According to HSE, Sn3Ge3Si2 [P3m1] has a mean atomic volume of 26.4 Å^3/atom.
According to r²SCAN, Al3P2As [I-4m2] (at 3 GPa) has a mean atomic volume of 20.6 Å^3/atom.
According to r²SCAN+D4, Al2In5P4As3 [R3m] (+0.8% biaxial strain in the (0001) plane) has a mean atomic volume of 25.3 Å^3/atom.
At the HSE level, NiCaF6 [R-3] shows a mean atomic volume of 13.6 Å^3/atom.
At the rVV10 level, HfSn2SiO6 [R3] (-1% biaxial strain in the (0001) plane) shows a mean atomic volume of 15.5 Å^3/atom.
According to r²SCAN+D3(BJ), CdSiP2 [I-42d] (+1.5% uniaxial strain along [100]) has a mean atomic volume of 21.0 Å^3/atom.
According to GGA-PBEsol, MoHfB4 [P6/mmm] has a mean atomic volume of 9.1 Å^3/atom.
According to PET-OMat-S (machine-learned potential), CuSbTe [Pmn21] has a mean atomic volume of 24.3 Å^3/atom.
At the HSE06+D3 level, ordered Ga0.5Al0.5Se [P-6m2] shows a mean atomic volume of 25.2 Å^3/atom.
At the GGA-PBEsol level, Au2Ti [I4/mmm] shows a mean atomic volume of 16.4 Å^3/atom. Experimentally, Au2Ti (I4/mmm) has a volume of 16.74 Å³/atom (diffraction).
At the rVV10 level, BiSb3SeTe5 [Cm] shows a mean atomic volume of 33.7 Å^3/atom.
According to r²SCAN+SOC, L10 AlTi has a mean atomic volume of 16.1 Å^3/atom.
At the PET-OMAD-S (machine-learned potential) level, SnPbSSe [R3m] (at 0.5 GPa) shows a mean atomic volume of 25.8 Å^3/atom.
According to HISS, mohite (SnCu2S3) (-0.5% uniaxial strain along [001]) has a mean atomic volume of 20.1 Å^3/atom. When unstrained SnCu2S3 (Cc) is measured, the volume is 20.11 Å³/atom (diffraction).
According to WC, Al3NAs2 [I-4m2] (at 8 GPa) has a mean atomic volume of 16.5 Å^3/atom.
At the PET-OMat-S (machine-learned potential) level, alpha-Zr [P63/mmc] shows a mean atomic volume of 23.4 Å^3/atom. In experiments on Zr (P63/mmc), the volume is 23.28 Å³/atom (diffraction).
At the MACE-MPA-0 (machine-learned potential) level, Al3CdN [Pm-3m] shows a mean atomic volume of 13.1 Å^3/atom.
At the r²SCAN level, CuMgCsSe2 [Cmme] shows a mean atomic volume of 29.0 Å^3/atom.
According to GGA-PBEsol, Sc3In2AlN6 [P-3m1] has a mean atomic volume of 11.2 Å^3/atom.
According to HISS+SOC, PdAuCa2 [P4/mmm] has a mean atomic volume of 23.3 Å^3/atom.
According to rigid-ion Morse (force field), Mg3ZnO4 [R-3m] has a mean atomic volume of 9.4 Å^3/atom.
According to LDA, CuCo7 [Fm-3m] has a mean atomic volume of 10.1 Å^3/atom.
At the PET-OMAD-S (machine-learned potential) level, Cu4AgTi [F-43m] shows a mean atomic volume of 12.9 Å^3/atom.
According to r²SCAN, RhIrBaO6 [P312] has a mean atomic volume of 14.9 Å^3/atom.